r²SCAN+D3(BJ)+SOC predicts that CsNaLiTaS₄ [I4̄] (at 1 GPa) has a calculated smallest direct gap of 2.948 eV.
hybrid DFT (HSE06) predicts that Y₂In₃Ga₃N₈ [P3m1] has a calculated smallest direct gap of 1.578 eV.
r²SCANh+SOC gives Pb₃Sn₂S₃Se₂ [R3m] a calculated smallest direct gap of 0.155 eV.
DFT-PBEsol gives K2CdGeS4 [C2] a calculated smallest direct gap of 2.254 eV.
DFT-PBEsol predicts that Au₂SbAsS₄ [P1] (-3% biaxial strain in the (010) plane, other dimensions held) has a calculated smallest direct gap of 1.039 eV.
DFT (LDA) predicts that rhombohedral Ca3SiO5 [R3m] (-3.6% biaxial strain in the (10-10) plane) has a calculated smallest direct gap of 3.220 eV.
Experimentally, unstrained Nb2O5 (orthorhombic, Pbam) has a band gap of 3.5 eV. hybrid DFT (HSE06) predicts that R-Nb₂O₅ [C2/m] (+2% uniaxial strain along [010], other dimensions held) has a calculated smallest direct gap of 4.383 eV.
CAM-B3LYP predicts that monoclinic InNbO₄ has a calculated smallest direct gap of 8.173 eV.
MS2 predicts that InAlBP₃ [P3m1] (on the lattice of InAlBAs3) has a calculated smallest direct gap of 0.554 eV.
hybrid DFT (HSE06) predicts that Pt₂Cu₂AsPS₄ [Cm] (at 4 GPa) has a calculated smallest direct gap of 1.343 eV.
mBJ predicts that CdHgTeSe [Cm] (on the lattice of MgHgTeSe) has a calculated smallest direct gap of 0.821 eV.
hybrid DFT (HSE06) gives Cd₃Sb₂S₄Te₂ [R3̄m] a calculated smallest direct gap of 1.460 eV and a hole mass (harmonic mean over directions) of 0.586 m_e.
hybrid DFT (HSE06) gives CdHgS₂ [I4̄2d] a calculated smallest direct gap of 1.237 eV.
GW (G0W0 from r²SCAN) gives SrGaPO [P3m1] (on the lattice of BaGaPO) a calculated smallest direct gap of 2.596 eV.
HISS gives Sb₄Te₄SeS [P2/m] a calculated smallest direct gap of 0.539 eV.
AM05 gives Ga₃BP₄ [R3m] a calculated smallest direct gap of 0.822 eV.
TASK predicts that Hf3GeO8 [I-42m] has a calculated smallest direct gap of 6.105 eV.
hybrid DFT (HSE06) predicts that Na₂YScS₄ [P3̄m1] has a calculated smallest direct gap of 3.507 eV.
hybrid DFT (HSE06) predicts that AlGa3Se4Te2 [Cm] has a calculated smallest direct gap of 1.817 eV.
sX-LDA predicts that LaYO₃ [P3m1] has a calculated smallest direct gap of 5.728 eV.
DFT (LDA) predicts that Ca₂CdWO₆ [R3] has a calculated smallest direct gap of 3.331 eV.
GLLB-SC predicts that Y2C3N6 [C2/m] (-3% biaxial strain in the (001) plane) has a calculated smallest direct gap of 4.945 eV.
In the lab, HgBi2S4 (C2/m) shows a band gap of 1.41 eV (powder, diffuse reflectance). r²SCAN50 predicts that grumiplucite (HgBi₂S₄) [C2/m] has a calculated smallest direct gap of 4.167 eV.
HISS+SOC gives In3GaAs3Sb [Pm] (+0.75% uniaxial strain along [001]) a calculated smallest direct gap of 0.188 eV, an energy relative to the unstrained cell of 0.604 meV/atom and a uniaxial stress, positive in tension of 0.807 GPa.